Simulation summary

At the DD-r²SCANH level, a neutral V_W center in WSSe [Pnma, no. 62] (calculated in a cell of 24 atoms) (remark: doubtful: the k-mesh, or the interpolation on it, may be too coarse) shows a calculated largest eigenvalue gap in the neighborhood of the Fermi level of 0.289 eV and a calculated HOMO-LUMO gap of 0.289 eV. In the lab, WSSe (P3m1) shows an optical gap of 1.89 eV (film, 1 layer, 4 K, reflectance contrast and photoluminescence).
According to HSE12s+SOC, a two-dimensional crystal of CoI3 [R-3, no. 148] (1 layer thick) has a calculated energy gap of 1.6 eV.
According to rMS-RPBEl, the (010) face of TiV2C [Cmcm, no. 63] (8.6 Å thin film) has a DOS near E_F (about ±0.2 eV) of 0.819 states/eV per atom.
At the r²SCAN level, WAl [Fd-3m, no. 227] shows a V/N of 15 A^3/atom.
At the r²SCAN+SOC level, the (010) face of BaAuSbTe3 [P21/m, no. 11] (11.1 Å thin film) (remark: doubtful: it includes the strain energy of another functional's geometry) shows a surface energy of 0.3 J/m2.
At the PBEsol level, NbRuRhPt [Pmmm, no. 47] shows a DOS near E_F (about ±0.4 eV) of 0.611 states/eV per atom.
At the PBEsol level, the (11-20) face of CoPtNi3 [R3m, no. 160] (5.1 Å thin film) shows a DOS near E_F (about ±0.2 eV) of 1.549 states/eV per atom, a spin polarisation in the vicinity of the Fermi level of -79.58 % and a largest atomic spin magnetic moment of 1.946 Bohr magnetons.
At the r²SCAN level, the (110) face of Ni4AgAl5 [P4/mmm, no. 123] (6.1 Å thin film) shows a DOS near E_F (about ±0.2 eV) of 0.439 states/eV per atom.